| compound | space group | system | method | remark | result | expt. |
|---|---|---|---|---|---|---|
| TiSiC₂ | R3m | point defect Cᵢ⁰, 28-atom supercell, referenced to the pure elements | PBE | - | ΔEf 2.6 eV | - |
| TiMg₂GeO₆ | R3 | point defect Hf_{Ti}, 1/4 substitution | revPBE | - | calculated largest energy gap near the Fermi level 3.497 eV; calculated ε(lowest unoccupied) − ε(highest occupied) 3.497 eV | - |
| MoSnS₄ | P6̄m2 | point defect Ta_{Mo}, 1/4 substitution | PET-OMAD-S+D3(BJ) (machine-learned potential) | - | substitution energy E_sub -1.1 eV | - |
| AgScCs₂Cl₆ | Fm3̄m | - | PBEsol | - | unit-cell edge length a 10.32 Å | a = 10.452 Å (elpasolite (cubic K2NaAlF6 type), powder X-ray diffraction) |
| Co3Se4 | C2/m | (001) surface, 5.3 Å film | PBEsol | - | work function Φ 5.0 eV | - |
| Na₄OBr₂ | I4/mmm | - | LDA | - | atomic volume 20 A^3/atom | volume 21.77 Å³/atom (diffraction) |
| rutile-type ZrO₂ | - | - | MACE-MPA-0 (machine-learned potential) | - | formation energy -3.5 eV per atom | ZrO2 (P21/c): formation enthalpy -1101 kJ/mol (at 298.15 K) |
| TiZrCS | R3m | - | PET-MAD-S 1.6 (machine-learned potential) | - | arithmetic mean of the Voigt and Reuss shear moduli 109.1 GPa; Young's modulus E in the Hill approximation 266.8 GPa; c11 291.5 GPa; c12 77.74 GPa; c13 99.16 GPa; c33 312.8 GPa | - |
| C14 Al₂Zr | P6₃/mmc | - | PBE | - | unit-cell edge length a 5.288 Å; length of lattice vector c 8.774 Å; volumetric mass density 4.538 g/cc; mean distance to the closest neighbouring atom 2.773 Å; shortest interatomic distance 2.580 Å | a = 5.282, c = 8.748 Å (Zn2Mg type), density 4.561 g/cm³ (X-ray density) |
| Ga₄Te₃S | P3m1 | point defect V_{Ga}⁰ (site 1 of 4), referenced to the elemental phases, 32 atoms per supercell, biaxial ε∥ = -2% in (0001) | r2SCAN | doubtful: it includes the strain energy of another functional's geometry | ΔEf 2.0 eV | - |
| AlGaInN₃ | Cm | - | LDA | - | CBM effective mass 0.18 m0 | - |
| ZnCdTe₂ | P3m1 | (112̄0) facet, slab thickness = 9.0 Å | PBE | - | electron affinity 3.7 eV | - |
| SnTiCdZnO₆ | R3 | - | MACE-MPA-0 (machine-learned potential) | - | arithmetic mean of the Voigt and Reuss shear moduli 38.24 GPa; Young's modulus E in the Hill approximation 96.14 GPa; c11 229.2 GPa; c12 99.23 GPa; c13 26.27 GPa; c33 44.45 GPa | - |
| SnSi₃C₄ | P3m1 | point defect V_{Sn}⁰, 32-atom supercell, referenced to the pure elements | PBE+D3(BJ) | doubtful: it includes the strain energy of another functional's geometry | ΔEf 3.8 eV | - |
| Sn2S3Se | Pm | sheet, 2 layers | LDA | doubtful: it includes the strain energy of another functional's geometry | cleavage energy Ecl 0.2 J/m^2 | - |
| Ga₄Mo₂Sc | I4/mmm | (101) facet, slab thickness = 8.2 Å | PBE | - | work function Φ 4.7 eV | - |